Within GLLB-SC, Ca2SnSiP4 (space group I-4) (constrained to the Cd2SnSiP4 lattice) (remark: doubtful) is found to have a harmonic average of the effective mass of holes over crystal directions of 1.849 m₀. β-tellurium dioxide (space group Pbca) (under uniaxial strain of +1.6% in the [001] direction, other dimensions fixed) was studied in rev-vdW-DF2 (remark: doubtful), where its harmonic average of the effective mass of holes over crystal directions equals 0.906 m₀. Within r2SCAN+D3(BJ), C3I3P3 (space group R-3c) (at 3 GPa) is found to have a harmonic average of the effective mass of holes over crystal directions of 0.936 m₀. Li3NbS2Se2 (space group Cmm2) ((100) biaxial strain, ε∥ = +1.6%, ε⊥ = 0) was studied in SOGGA (remark: doubtful), where its harmonic average of the effective mass of holes over crystal directions equals 1.801 m₀. Within r²SCAN, Cs2TlAlCl6 (space group Fm-3m) ((111)-plane biaxial strain: +0.75%) is found to have a harmonic average of the effective mass of holes over crystal directions of 1.361 m₀, an energy relative to the unstrained structure of 0.166 meV atom⁻¹ and an avg. in-plane stress (+ = tension) of 0.188 GPa. Within r²SCAN, MgCdZn2O4 (space group Pm) is found to have a harmonic average of the effective mass of holes over crystal directions of 0.718 m₀. SrLu2HfO6 (space group R-3) (-1% biaxial strain in the (0001) plane) was studied in r²SCAN, where its harmonic average of the effective mass of holes over crystal directions equals 3.183 m₀. La4Cu4O4SSe3 (space group P4mm) (ε_[110] = -0.8%, uniaxial) was studied in GGA-PBEsol, where its harmonic average of the effective mass of holes over crystal directions equals 0.581 m₀, its energy relative to the unstrained structure equals 0.522 meV atom⁻¹ and its stress along the uniaxial loading direction (positive for tension) equals -1.136 GPa. Within GGA-PBEsol, Cs2Cu2HfSe4 (space group P1) (remark: doubtful) is found to have a harmonic average of the effective mass of holes over crystal directions of 0.810 m₀. Within DFT-LDA, cubic PbTiO3 (space group Pm-3m) is found to have a harmonic average of the effective mass of holes over crystal directions of 0.427 m₀. Within GFN1-xTB (tight binding), Mo4S6TeSe (space group Pm) (remark: doubtful: it relaxed to a cell whose proportions differ from the given one's by over 8%) is found to have a harmonic average of the effective mass of holes over crystal directions of 1.040 m₀, a VRH shear modulus G of 31.67 GPa, a polycrystalline Young's modulus (Hill) of 80.18 GPa and a polycrystalline Poisson's ratio ν (Hill average) of 0.266. Within OFR2, MnS6F2 (space group C2/m) (remark: doubtful) is found to have a harmonic average of the effective mass of holes over crystal directions of 3.088 m₀. Within rVV10, C20H14S2 (space group P21/c) (at 4 GPa) is found to have a harmonic average of the effective mass of holes over crystal directions of 1.382 m₀. Ba8Sn3GeP8 (space group P1) was studied in r²SCAN, where its harmonic average of the effective mass of holes over crystal directions equals 0.599 m₀. Within r²SCAN, Bi2O2Se (space group I4/mmm) (-0.75% uniaxial strain along [100]) is found to have a harmonic average of the effective mass of holes over crystal directions of 0.508 m₀, an energy relative to the unstrained structure of 0.405 meV atom⁻¹ and a stress along the uniaxial loading direction (positive for tension) of -0.947 GPa. Experiment gives unstrained Bi2O2Se (I4/mmm) a hole mass of 2.41 m_e (single crystal, longitudinal, ARPES). Within r²SCAN, Mg3ZnAl2P2N8 (space group P1) (remark: doubtful) is found to have a harmonic average of the effective mass of holes over crystal directions of 1.365 m₀.